Computed values

| crystal | symmetry | case | expt. | method | remark | result |
|---|---|---|---|---|---|---|
| MgGeAl2In2S8 | Cm | - | - | r²SCAN | - | average volume per atom 20.9 Å3/atom |
| LaY4 | R-3m | - | - | PET-OMat-S (machine-learned potential) | - | ΔEf 0.02 eV/atom |
| GeS2 | P4_2/nmc | at 2 GPa | - | r²SCAN+D3(BJ) | - | me* 0.23 m_0 |
| AuSnSb | P4222 | - | - | r²SCAN | - | theoretical electronic band gap 0.00 eV |
| Sr2CuO3 | Immm | -1.5% biaxial strain in the (100) plane | - | r²SCAN | - | maximum distance from Sr to its first-shell neighbors 2.630 Å; (100) out-of-plane strain 1.018 % |
| Mg4ZnSSe4 | P1 | -2% uniaxial strain along [001] | - | BLYP | - | directionally averaged hole effective mass (harmonic mean) 0.554 m_0 |
| MoIr2Co | Amm2 | - | - | HSE | - | net magnetic moment μ 0.42 μB/atom |
| FeS6F2 | P-1 | spins ferromagnetic | - | LDA | doubtful: the gap is so narrow that the bands may be inverted | directionally averaged hole effective mass (harmonic mean) 3.204 m_0 |
| Ti4RuCo4Ni | P4/mmm | -1.5% biaxial strain in the (001) plane | - | r²SCAN | - | lattice constant a 2.970 Å; c-axis lattice parameter 14.05 Å; density ρ 7.862 g/cm³; mean nearest-neighbor separation 2.500 Å; shortest bond length from Ru to its first coordination sphere 2.617 Å; maximum distance from Ru to its first-shell neighbors 2.985 Å |
| GeC2N4 | Pn-3m | on the lattice of SiC2N4 | - | HSE | - | mean nearest-neighbor separation 1.250 Å; ⟨dNN⟩ (Ge site, 4-fold coordination) 1.698 Å |
| CuAu5In2 | Pmm2 | +2% biaxial strain in the (010) plane | - | r²SCAN | - | average volume per atom 17.9 Å3/atom |
| InCdGaF6 | P312 | - | - | SOGGA11-X | - | theoretical electronic band gap 5.07 eV |
| KNa2VSe4 | I-42m | - | - | r²SCAN | - | me* 1.11 m_0 |
| Cr5Mn | Cmmm | - | - | GGA-PBEsol | - | density ρ 7.891 g/cm³; mean nearest-neighbor separation 2.424 Å; lattice constant a 3.965 Å; b 11.92 Å; c-axis lattice parameter 2.805 Å; ⟨dNN⟩ (Mn site, 14-fold coordination) 2.589 Å |
| Cd3MgS2Te2 | Pmm2 | +1.6% biaxial strain in the (100) plane, other dimensions held | - | BLYP+D3 | - | theoretical minimum vertical band gap 0.878 eV |
| C4H5NO3 | P2_12_12_1 | at 3 GPa | - | rVV10 | doubtful | directionally averaged hole effective mass (harmonic mean) 8.408 m_0 |
| Ag2ZnIn2S5 | Cm | - | - | GW (G₀W₀@r²SCAN) | - | theoretical electronic band gap 1.17 eV |
| Y3RuSn3Ge2 | P-62m | -0.75% uniaxial strain along [1-100] | - | HSE | - | N(E) within ~0.2 eV of EF 0.413 states/eV per atom; total energy per atom referenced to zero strain -0.840 meV atom⁻¹; σ (uniaxial, tension positive) 0.906 GPa |
| HfFe2Sn3 | Cmmm | - | - | PET-OMat-S (machine-learned potential) | - | Voigt–Reuss–Hill shear modulus 40.95 GPa; Hill-averaged Young's modulus 101.5 GPa; Poisson's ratio (Voigt–Reuss–Hill average) 0.239; aggregate compressional wave velocity VP 3.665 km s⁻¹; polycrystalline transverse sound velocity 2.146 km s⁻¹; Debye temperature derived from elastic moduli 260.5 K |
| Cs2InBiI6 | R3 | +1.5% shear strain between [1-100] and [0001] | - | r²SCAN | doubtful: the cells may differ in a second way, such as a distortion that only some of them made, so their differences needn't come from the stated change | me* 0.11 m_0 |
| LiLa2O3H | Immm | - | - | r²SCAN | - | ΔEf -2.85 eV/atom |
| MnCrF5 | C2/c | - | - | vdW-DF-C09 | - | largest on-site spin moment 4.611 Bohr magnetons |
| Ba2Ag6In | P-3m1 | - | - | TM | - | R at 589 nm 67.40 %; index of refraction n for 589 nm light 1.563; extinction coefficient k at 589 nm 3.551; index of refraction n for 193 nm light 0.876; extinction coefficient k at 193 nm 1.447 |
| Hf3Pb2 | P4/mbm | - | - | r²SCAN+SOC | - | average volume per atom 23.0 Å3/atom |
| Mo2GaC MAX phase | P6_3/mmc | -0.8% uniaxial strain along [0001] | unstrained Mo2GaC (MAX phase, P63/mmc): a = 3.01, c = 13.18 Å; unstrained Mo2GaC (P63/mmc): density 8.79 g/cm³ (theoretical density from lattice parameters) | r²SCAN | - | lattice constant a 3.074 Å; c-axis lattice parameter 12.97 Å; density ρ 8.561 g/cm³; mean nearest-neighbor separation 2.273 Å; shortest bond length from Ga to its first coordination sphere 2.742 Å; maximum distance from Ga to its first-shell neighbors 3.074 Å |
| UAuSb2 | P4/nmm | - | saturation moment per atom 0.2 μB (1.9 K, spontaneous magnetization) | rVV10 | - | net magnetic moment μ 0.00 μB/atom |
| Au2CuSb4 | R-3m | - | - | WC | - | N(E) within ~0.2 eV of EF 0.432 states/eV per atom |
| KBaP | F-43m | - | - | SCAN | - | theoretical electronic band gap 1.48 eV |
| TiTaRu2Si4 | P4mm | - | - | GGA-PBEsol | - | theoretical electronic band gap 0.00 eV |
| Hf3MoN3 | R3m | - | - | GGA-PBEsol | - | ΔEf -1.16 eV/atom |
| Br | Pbcm | - | - | B1WC | - | theoretical electronic band gap 2.20 eV |
| Mg2Zn2Se3Te | P3m1 | - | - | PET-OMat-S (machine-learned potential) | - | average volume per atom 26.9 Å3/atom |